r²SCAN run on CoFeSe₄ (cobalt iron selenide) in P2₁/c, no. 14 finished: cell volume per atom = 16.5 Å³/atom
r²SCAN run on intermetallic Y₂Cu₂Tl in Cmmm, no. 65 finished: cell volume per atom = 21.5 Å³/atom
r²SCAN run on Al₂O₇Si₂ in P3̄1m, no. 162 finished: cell volume per atom = 11.2 Å³/atom
r2SCAN+rVV10 run on CuO₅Si₂ in Cmc2₁, no. 36 finished: cell volume per atom = 12.9 Å³/atom
r²SCAN run on intermetallic YCu₄Sn in F4̄3m, no. 216 finished: cell volume per atom = 15.7 Å³/atom
r²SCAN run on Heusler Au₂InTi finished: cell volume per atom = 18.1 Å³/atom; vs expt.: volume = 17.38 Å³/atom (diffraction)
HSEsol run on BrF₂Tl₃ in P4mm, no. 99 finished: cell volume per atom = 26.6 Å³/atom
r2SCAN+rVV10 run on ClI₅Rh₂ in Cc, no. 9 finished: cell volume per atom = 31.0 Å³/atom
r²SCAN run on Tm₅Re₂O₁₂ (thulium rhenium oxide) in C2/m, no. 12 finished: cell volume per atom = 12.5 Å³/atom; vs expt.: volume = 13.16 Å³/atom (293 K, diffraction)
GGA-PBE run on Sc₃V₂Si₄ (scandium vanadium silicide) in P2₁/c, no. 14 finished: cell volume per atom = 16.2 Å³/atom
r2SCAN+rVV10 run on Rb2MgNi2Se4 in Fmmm finished: cell volume per atom = 26.2 Å³/atom
r²SCAN run on BaNiH₃ (barium nickel hydride) in P6₃/mmc, no. 194 finished: cell volume per atom = 12.6 Å³/atom
r²SCAN run on LiCr2N2 in I4/mmm finished: cell volume per atom = 10.1 Å³/atom
GGA-PBE run on V2Co3IrGa2 in P-4m2 finished: cell volume per atom = 12.6 Å³/atom
r²SCAN run on Ca₂TaMoO₆ (calcium tantalum molybdenum oxide) in P2₁/c, no. 14 finished: cell volume per atom = 12.2 Å³/atom
r²SCAN run on SrYMn₂O₆ (strontium yttrium manganese oxide) in Pmc2₁, no. 26 finished: cell volume per atom = 11.1 Å³/atom
r²SCAN run on HfRh₃C (hafnium rhodium carbide) in Pm3̄m, no. 221 finished: cell volume per atom = 13.7 Å³/atom
GGA-PBE run on CsLiF₂ (cesium lithium fluoride) in Fd3̄m, no. 227 finished: cell volume per atom = 18.8 Å³/atom; vs expt.: CsLiF2 (C2/c): volume = 17.88 Å³/atom (diffraction)
r²SCAN run on intermetallic Na₂Pt₂In in C2/c, no. 15 finished: cell volume per atom = 22.1 Å³/atom
GGA-PBE run on BaSeO3 in P21/m finished: cell volume per atom = 18.2 Å³/atom
r2SCAN+rVV10 run on NaTl₂BiF₆ (sodium thallium bismuth fluoride) in C2/c, no. 15 finished: cell volume per atom = 17.1 Å³/atom
r²SCAN run on intermetallic Re₃Fe in P6₃/mmc, no. 194 finished: cell volume per atom = 13.8 Å³/atom
r2SCAN+rVV10 run on KNbCl6 in P-4n2 finished: cell volume per atom = 28.6 Å³/atom
GGA-PBE run on TlAg₃Te₂ (thallium silver telluride) in C2/m, no. 12 finished: cell volume per atom = 28.4 Å³/atom
r²SCAN run on CSi₃Ta₅ in P6₃/mcm, no. 193 finished: cell volume per atom = 14.4 Å³/atom
HSE06+D3 run on BrF₂Lu in Pmmn, no. 59 finished: cell volume per atom = 18.2 Å³/atom
r2SCAN+rVV10 run on BaPdCl₄ (barium palladium chloride) in P4₂/mmc, no. 131 finished: cell volume per atom = 31.2 Å³/atom; vs expt.: BaPdCl4 (Pbcn): volume = 27.02 Å³/atom (diffraction)
GGA-PBE run on NaCl-type NTb finished: cell volume per atom = 15.1 Å³/atom; vs expt.: volume = 15.01 Å³/atom (diffraction)
GGA-PBE run on intermetallic MnIr₂ in Pnma, no. 62 finished: cell volume per atom = 13.7 Å³/atom
GGA-PBE run on intermetallic Nb₂Co₄GaSn in R3̄m, no. 166 finished: cell volume per atom = 14.0 Å³/atom
r2SCAN+rVV10 run on KBiTe₂ (potassium bismuth telluride) in R3̄m, no. 166 finished: cell volume per atom = 36.4 Å³/atom
r²SCAN run on NbNi₂ZnSb₂ (niobium nickel zinc antimonide) in I4̄2d, no. 122 finished: cell volume per atom = 17.6 Å³/atom